Calculated properties

With PBEsol+D3(BJ), we obtain for a phosphorus-on-oxygen substitution in layered alpha-LiAlO2 (in-plane biaxial strain of -0.75%, (0001) orientation (pseudocubic {111}), 1-in-14 substitution) (remark: doubtful: it includes the strain energy of another functional's geometry) a substitutional energy of 10.21 eV.
Calculations on the (110) surface of LaPtGe [I41md] (6.1 Å film) with GGA-PBE yield an electron work function of 3.52 eV.
Calculations on Rb2CdCl4 [I4/mmm, tetragonal] with GGA-PBE yield a volume of 33.6 Å³/atom.
Calculations on Zr2OsCu [P4/mmm] with MACE-MPA-0 (machine-learned potential) yield a polycrystalline shear modulus in the Voigt-Reuss-Hill approximation of 52.42 GPa, an E_VRH of 141.3 GPa, a C11 of 222.7 GPa, a C12 of 120.8 GPa, a C13 of 125.6 GPa and a C33 of 206.8 GPa.
With vdW-DF-C09, we obtain for the (010) facet of In4AlSb5 [Cm, monoclinic] (9.1 Å thick layer) a conduction band minimum below the vacuum level of 3.71 eV.
Calculations on Lu2Si4TaNbO16 [P-4m2] with r²SCAN+rVV10 (remark: doubtful: it includes the strain energy of another functional's geometry) yield an E_form of -3.33 eV atom⁻¹.
Measurements on unstrained EuTe (NaCl type, Fm-3m) find an ordered moment of 6.94 μB (for Eu, extrapolated to 0 K). Calculations on EuTe [I4/mmm, tetragonal] (-2% biaxial strain in the (001) plane) with GGA-PBE yield a largest local spin magnetic moment μ_spin of 6.605 Bohr magnetons.
In experiments on the (111) surface of Cu2O (Pn-3m), the ionisation energy is 5.54 eV (cuprite, simple cubic, (111) face, 300 K, photoemission with 6 eV laser light). With GGA-PBE, we obtain for the (111) surface of Cu2O [Pn-3m] (12.5 Å film) an ionization energy of 4.78 eV.
Calculations on the (101) facet of rutile GeO2 (4.8 Å thick layer) with HSE06@PBE yield an ionization energy of 9.46 eV.
Calculations on a 2D form of PdSeO3 [P2_1/m, monoclinic] (N = 2 layers) with LAK yield a conduction band minimum below the vacuum level of 3.99 eV.
Calculations on a tellurium-on-bromine substitution in Cs2IBr [I4/mmm, tetragonal] (-0.8% (001) epitaxial strain, dopant fraction 1/8) with PET-OMat-S (machine-learned potential) yield a substitutional energy of 2.66 eV.
Calculations on Y2AlGaO6 [R-3, rhombohedral] with r²SCAN (remark: doubtful: it includes the strain energy of another functional's geometry) yield an enthalpy of mixing ΔH_mix from the R-3c end members YAlO3 and YGaO3 of 2.973 meV per atom.
With WC, we obtain for the (100) facet of Co2C [Pnnm, orthorhombic] (6.5 Å thick layer) a density of states within about 0.2 eV of the Fermi energy of 1.008 states/eV per atom, a degree of spin polarisation around E_F of -51.53 % and a largest local spin magnetic moment μ_spin of 0.882 Bohr magnetons.
Calculations on a 2D form of WSSe [R3m, rhombohedral] (N = 3 layers) with vdW-DF-cx (remark: doubtful) yield an ionization energy of 3.75 eV.
Calculations on a sheet of WTe2 [Pmn21] (3 layers) with PBE+D3(BJ) yield a cleaving energy of 0.60 J/m^2.
With GGA-PBE, we obtain for MgZnHf2O6 [R3, rhombohedral] a polycrystalline P-wave velocity of 6.072 km/s, a S-wave velocity of the polycrystalline material of 3.303 km/s and a θ_D from the mean sound velocity of 481.7 K.
Calculations on Si substituting for Sb (next to 6 Se) in a sheet of Sb2Se2Te (under -1.6% of biaxial strain in its plane, 7.14% Si) with PW91 (remark: doubtful) yield an electron work function of 4.72 eV.
Calculations on the (11-20) facet of RhPt [R-3m, rhombohedral] (8.2 Å thick layer) with RPBE yield an electron work function of 4.90 eV.
Calculations on a strontium-on-barium substitution in BaMn2Sb2 [I4/mmm, tetragonal] (1 out of 5) with GGA-PBEsol yield a substitutional energy of 0.34 eV.
Calculations on Au2P3TeI2 [Pm, monoclinic] with GGA-PBEsol (remark: doubtful: the cell and its end members may not have kept one structure) yield an enthalpy of mixing ΔH_mix from the Pmma end members AuTe2I and AuP2I of 24.92 meV per atom.
Experiment gives Ag3PS4 (Pmn21) a volume of 21.32 Å³/atom (diffraction). With MACE-MPA-0 (machine-learned potential), we obtain for Ag3PS4 [Pmn21] a volume of 22.2 Å³/atom.
With GGA-PBEsol, we obtain for Mg3Zn2O5 [C2/m, monoclinic] a polycrystalline shear modulus in the Voigt-Reuss-Hill approximation of 97.96 GPa, an E_VRH of 246.7 GPa, a Poisson's ratio from the Hill-averaged bulk and shear moduli of 0.259, a polycrystalline P-wave velocity of 7.795 km/s and a S-wave velocity of the polycrystalline material of 4.443 km/s.
With rVV10, we obtain for Hg3Sb2S2Cl8 [C2/m] an E_form of -0.81 eV atom⁻¹.
As measured, AlN (P63mc) has an ionisation energy of 9.5 eV (air-exposed epitaxial film, unchanged after sputter and anneal, synchrotron ARUPS). Calculations on the (110) facet of B1 AlN (15.7 Å thick layer) with r²SCAN yield an ionization energy of 4.73 eV.